- Tl3TaTe4 [I-43m]: hybrid DFT (HSE06) calculated direct gap Eg^dir 2.00 eV
- SnSeS [R3m]: HSE06+D3 calculated direct gap Eg^dir 1.55 eV, calculated SOC-corrected band gap 1.14 eV, crystallographic density Dx 5.39 g/cm3, decomposition energy ΔEd (compound minus competing phases) 21 meV per atom [expt.: SnSeS (alloy, P-3m1): band gap = 1.59 eV (nanostructure, diffuse reflectance)]